| Crystal | Symmetry | System | Theory | Result | observed |
|---|---|---|---|---|---|
| Mg$_{3}$Se$_{2}$S | Pm, no. 6 | - | r2SCAN | volume 24.9 Å³ per atom | - |
| Fe$_{13}$Si$_{2}$ | C2/m, no. 12 | - | SevenNet-l3i5 (machine-learned potential) | lowest zone-centre optic mode frequency (negative when imaginary) 98.18 1/cm | - |
| Sr2ZnO2I2 | C2/m | S substituting for I, 1 in 12 | HSE06 | calculated widest DOS gap near the Fermi level E$_{F}$ 2.957 eV; calculated gap between the highest occupied and lowest unoccupied levels 1.284 eV; net spin magnetisation per cell 1 μB; maximum local spin moment 0.617 μB | - |
| CsAgCl$_{2}$ | P4/nmm, no. 129 | neutral copper at an interstitial site, 32-atom cell | r2SCAN0 | calculated widest DOS gap near the Fermi level E$_{F}$ 3.271 eV; maximum local spin moment 0.043 μB | undoped CsAgCl2 (Cmcm): band gap 4.17 eV (powder, UV-vis absorption) |